rVV10 gives F2H4N2Sn (#12) a volume of 9.6 Å³/atom. Measurements on F2H4N2Sn (C2/m) find a volume of 9.46 Å³/atom (293 K, diffraction).